Computed values

Q: What does HISS+SOC give for orthorhombic Cs2AuAs [Cmcm] (at 6 GPa)?
A: The theoretical band gap is 1.16 eV.

Q: What does r2SCAN+D3(BJ)-ATM give for orthorhombic RbHS [Cmcm]?
A: The static dielectric constant is 5.6.

Task: estimate the TASK result for cubic Sr2ScPO6 [Fm-3m] (remark: doubtful).
Answer: hole mass (harmonic mean over directions) 1.227 m_e

Task: estimate the r2SCAN result for Sn2PbSi5 [P-42m] (on the lattice of Sn2GeSi5).
Answer: theoretical band gap 0.18 eV

Task: estimate the HSE06 result for tetragonal MgIn2GeN4 [I-42m] (-1% biaxial strain in the (100) plane).
Answer: lattice constant c 9.172 Å, density 5.932 g/cm³, mean distance to the nearest neighbour 1.967 Å, shortest distance from Ge to its first shell of neighbours 1.870 Å, longest distance from Ge to its first shell of neighbours 1.870 Å and strain normal to the (100) plane 1.100 %

Q: What does r2SCAN+SOC give for trigonal Zr3AlCN [P-3m1]?
A: The density of states within about 0.4 eV of the Fermi level is 0.366 states/eV per atom.

Q: What does PBEsol give for tetragonal TaCu6Al [P4/mmm]?
A: The density is 9.700 g/cm³, the mean distance to the nearest neighbour is 2.546 Å, the lattice constant a is 3.877 Å, the lattice constant c is 6.712 Å and the mean distance from the Cu site to its 12 nearest neighbours is 2.623 Å.

Task: estimate the PBEsol result for LiCuGa2Se2S2 [C2] (+1.2% biaxial strain in the (010) plane) (remark: without LO-TO splitting).
Answer: highest zone-center phonon 397 cm⁻¹

Task: estimate the evGW0@PBEsol result for wurtzite InP.
Answer: theoretical band gap 1.24 eV
In experiments on InP (P63mc), the band gap is 1.42 eV (nanostructure, 300 K, photoluminescence).

Q: What does HSE06 give for Cd2SnSSe2 [P3m1] (on the lattice of Cd2ZnSSe2)?
A: The theoretical smallest direct gap is 1.411 eV.

Task: estimate the r2SCAN+D3(BJ)-ATM result for monoclinic Li2In2S3Se [C2].
Answer: mean electronic relative permittivity 4.806 and long-wavelength refractive index (mean over directions) 2.192

Task: estimate the AM05 result for hexagonal Zr3V3SiAs2 [P-62m].
Answer: magnetic moment 0.36 μB per atom